Calculated properties

When Ta5Pt (#12) is calculated with PET-OMAD-S (machine-learned potential), the minimum optical phonon frequency ω_min at the Γ point (imaginary modes negative) is 91.67 cm-1.
We ran GGA-PBEsol on PdAg2Se (#63) (-1.5% biaxial strain in the (001) plane) and found that its cell volume per atom is 17.4 A^3/atom.
When Lu2CuO4 (I4/mmm) is calculated with r2SCAN meta-GGA, the D(E) averaged from about 0.2 eV below to about 0.2 eV above E_F is 0.095 states/eV per atom.
We ran HSE06 hybrid DFT on Pb6CdS7 (#139) (-0.5% biaxial strain in the (001) plane) and found that its calculated minimum direct band gap is 1.219 eV.
When orthorhombic BeSiN2 (+1.5% biaxial strain in the (001) plane) is calculated with PET-OMAD-S (machine-learned potential), the strain energy per atom is 6.476 meV per atom and the average in-plane normal stress (+ tensile, − compressive) is 8.045 GPa.
When C6H2B2Cl2O4 (#2) (at 6 GPa) is calculated with rVV10 (remark: doubtful), the directionally averaged hole effective mass (harmonic mean) is 1.156 m_0.
We ran GGA-PBEsol on Na2CdSnSSe3 (#8) and found that its theoretical density is 3.884 g/cc, its avg. NN distance r_NN is 2.556 Å, its unit cell dimension a is 8.217 Å, its lattice constant b is 8.349 Å, its c lattice constant is 7.867 Å and its interaxial angle β in the conventional cell is 120.1 deg.
When WRu3CoSi5 (P4mm) (-1.2% biaxial strain in the (001) plane) is calculated with HSE12s, the D(E) averaged from about 0.2 eV below to about 0.2 eV above E_F is 0.362 states/eV per atom, the strain energy per atom is 6.249 meV per atom and the average in-plane normal stress (+ tensile, − compressive) is -6.944 GPa.
We ran GGA-PBEsol on stannite-type Cu2HgSiTe4 (at 1 GPa) and found that its cell volume per atom is 26.9 A^3/atom.
We ran r2SCAN meta-GGA on CsRbVF2Br4 (I-4m2) and found that its cell volume per atom is 31.6 A^3/atom.
We ran DFT-LDA on Ta3TiW2Pt2 (I4mm) and found that its D(E) averaged from about 0.2 eV below to about 0.2 eV above E_F is 0.793 states/eV per atom.
We ran r2SCAN meta-GGA on MgAu2Ga (#225) and found that its formation energy per atom is -0.37 eV atom⁻¹.
We ran GGA-PBEsol on ordered Zr0.375Hf0.625Si (#6) and found that its D(E) averaged from about 0.4 eV below to about 0.4 eV above E_F is 0.286 states/eV per atom.
We ran OFR2 on ordered Ni3Si0.5Ge0.5 (#123) (-1% uniaxial strain along [100]) and found that its cell volume per atom is 10.6 A^3/atom.
Measurements on Te0.4Se0.6 (alloy, P3121) find a band gap of 1.25 eV (film, transmittance and reflectance). When Se3Te2 (#9) is calculated with vdW-DF-cx, the calculated minimum direct band gap is 0.886 eV.
We ran HSE06 hybrid DFT on Ba6SnO8 (#225) (+1.5% biaxial strain in the (001) plane) and found that its calculated energy band gap is 2.82 eV.